Simulation summary

In experiments on Ga2O3 (β, C2/m), the smallest direct gap is 4.9 eV (ARPES).
Q: What does DD-RSH-CAM give for orthorhombic Ga2O3 (Pbca)?
A: The calculated Eg (direct) is 5.912 eV.

Q: What does vdW-DF-C09 give for LaBi2O4Cl (P4/mmm) (+0.5% biaxial strain in the (001) plane)?
A: The harmonic mean of the directional hole effective masses is 1.039 m_e.

Q: What does PBEsol give for TaW3Cu2 (Cmmm)?
A: The cell volume per atom is 14.7 Å^3/atom.

Task: estimate the SevenNet-0 (machine-learned potential) result for Sn2Cd6S7Se (P3m1) (remark: without LO-TO splitting).
Answer: highest-frequency Γ mode without LO–TO splitting 267 1/cm

Q: What does r2SCAN give for β-Sn (uniaxial strain ε = +2.4% along [001])?
A: The average transverse strain is -0.566 %.

Task: estimate the PBEsol+DMFT result for Sc5PdIn4 (P4/mmm).
Answer: largest paramagnetic-state d-shell local moment at long times 0.007 μ_B, largest instantaneous d-shell moment m_inst 0.742 μ_B and quasiparticle mass enhancement 1.001

Q: What does LDA give for monoclinic Y3Ag4Al2 (C2/m) (remark: without LO-TO splitting)?
A: The highest-frequency Γ mode without LO–TO splitting is 302 1/cm.

Task: estimate the WC result for tetragonal NiCuAl2 (P4/mmm) (+2% (001) biaxial strain, out-of-plane dimension fixed).
Answer: D(E) averaged from about 0.2 eV below to about 0.2 eV above EF 0.246 states/eV per atom and mean magnitude of the group velocity on the Fermi surface 8.951 10⁵ m/s

Q: What does LAK give for cubic Ir2HgGa (Fm-3m)?
A: The real refractive index (193 nm) is 2.552 and the extinction coefficient at 193 nm is 2.388.

Task: estimate the LDA result for triclinic Ag2ScAlSTe3 (P1) (remark: doubtful: it includes the strain energy of another functional's geometry).
Answer: ΔHf -0.51 eV/atom

Q: What does PBEsol give for rhombohedral TiGaF6 (R-3)?
A: The vt (polycrystal) is 2.824 km s⁻¹ and the θD^el is 394.3 K.

Experimentally, unstrained CsPbBr3 (Pnma) has a volume of 39.83 Å³/atom (diffraction).
Task: estimate the PET-MAD-S 1.6 (machine-learned potential) result for beta-CsPbBr3 (uniaxial strain ε = -2% along [001]).
Answer: cell volume per atom 40.3 Å^3/atom

Q: What does PET-OMat-S (machine-learned potential) give for cubic In2Pb (Fm-3m)?
A: The cell volume per atom is 34.2 Å^3/atom.

Task: estimate the Hartree-Fock result for β-MoSi2 (P6222).
Answer: median energy of optical transitions 9.837 eV

Q: What does PET-OMat-S (machine-learned potential) give for tetragonal WCo3Si5 (I-4m2)?
A: The cell volume per atom is 13.4 Å^3/atom.

Experimentally, Ag (Fm-3m) has a volume of 17.05 Å³/atom (293 K, diffraction).
Q: What does PBEsol give for face-centered cubic Ag?
A: The cell volume per atom is 16.7 Å^3/atom.